DFT results

- V3CoNi2Si3 (space group P3m1), (11-20) surface, 3.7 Å film: DFT (PBEsol) net spin moment 0.18 μB per atom
- hexagonal MnFe3 (space group P63/mmc): r2SCAN meta-GGA net spin moment 3.08 μB per atom
- MoBr2Cl2 (space group C2/m): TASK net spin moment 0.20 μB per atom
- MnGe2 (space group I4/mcm): DFT (PBEsol) net spin moment 0.45 μB per atom
- MoRu4Co (space group P-6m2), (11-20) surface, 4.0 Å film: r2SCAN+rVV10 net spin moment 0.59 μB per atom
- PtNi3 (space group R-3m): BEEF-vdW net spin moment 0.57 μB per atom [experiment: Ni0.75Pt0.25 (alloy): saturation moment per atom = 0.44 μB]
- CeCoGeH, (100)-oriented slab, thickness of about 10 Å, with substitution of the outermost Ce by Sm: DFT (PBEsol) net spin moment 0.55 μB per atom
- tetragonal NiPt (space group I41/amd): r2SCAN meta-GGA net spin moment 0.63 μB per atom [experiment: Ni0.5Pt0.5 (alloy, Fm-3m): saturation moment per atom = 0.22 μB (average moment per atom)]